crystal; space group; system; theory; remark; result; expt.
Sn2SeS; Cm; -; HSE06; -; "calculated minimum direct band gap 1.10 eV; calculated electronic band gap Eg with SOC included 0.92 eV"; -
NiPt; Fd-3m; (111) surface; r2SCAN; on the Ni3Pt side of (111), O next to Ni, H to Pt; "kinetic barrier to dissociation of surface-bound H2O with the r2SCAN meta-GGA 0.40 eV; TS energy for H2O bond scission calculated with the r2SCAN meta-GGA -0.16 eV; H2O dissociated-state energy with the fragments next to each other (r2SCAN meta-GGA) -1.48 eV"; -
LaCo4Zn; Cmmm, No. 65; -; r2SCAN; -; average volume per atom 15.3 Å³ per atom; -
(010)-oriented Lu3Ru2In surface; Cmcm, No. 63; -; r²SCAN+rVV10; -; specific surface energy 1.49 J/m^2; -
KCuSe2; P4/mbm; neutral Cu vacancy; r2SCAN; -; ΔM_tot per vacancy 0.00 μB; -
LaMn2SiN; Cmcm, No. 63; -; r2SCAN; -; magnetic moment per atom 0.00 μ_B/atom; -
NaLaNi4In4; P2/m, No. 10; -; PBEsol; -; "density 7.18 g/cm³; signed distance to the hull of all other phases (positive above) 96 meV atom⁻¹; electronic DOS g(EF) 0.54 per eV per atom"; -
K2Ba5Nb8O26; Cm, No. 8; -; r2SCAN; -; average volume per atom 14.3 Å³ per atom; -
MgNiTi3O8; R-3m, No. 166; -; r²SCAN+U; -; enthalpy of formation -2.83 eV/atom; -
ordered In0.5Ga0.5N; Pmc21, No. 26; -; HSE06; -; calculated electronic band gap 1.59 eV; In0.5Ga0.5N (alloy, wurtzite, P63mc): band gap 1.75 eV (film, 295 K, optical absorption)
Hf3SiO8; I-42m, No. 121; -; r²SCAN+rVV10; -; magnetic moment per atom 0.00 μ_B/atom; -
Mn2InSbO6; R3; -; r²SCAN+U; -; "rigidity modulus 71 GPa; Young's modulus E 187 GPa"; -